First-principles data

Compound, Space group, System, experiment, Functional, Remark, Resistivity ρ at 300 K [μΩ cm]
tetragonal BaCo2Si2, I4/mmm, -, -, PBEsol, -, 19.8
hexagonal Ta3Ti3Ge2Si, P-62m, -, -, r2SCAN, doubtful, 122.9
tetragonal LaNi2P2, I4/mmm, +1% (001) biaxial strain, "unstrained LaNi2P2 (I4/mmm): resistivity = 152 μΩ cm (polycrystal, 300 K, four-probe ac)", r2SCAN, -, 33.1
tetragonal TiMo2N, P4/nmm, -, -, PBEsol, -, 27.2
orthorhombic Ir2AuZn4, Cmmm, -, -, r2SCAN, -, 7.1
orthorhombic TaNbSiGe, Pmm2, -, -, PBEsol, -, 15.9
orthorhombic MoGe, Cmcm, -, -, r2SCAN, -, 28.1
trigonal Ta5Mo, P-3m1, -, -, r2SCAN, -, 18.6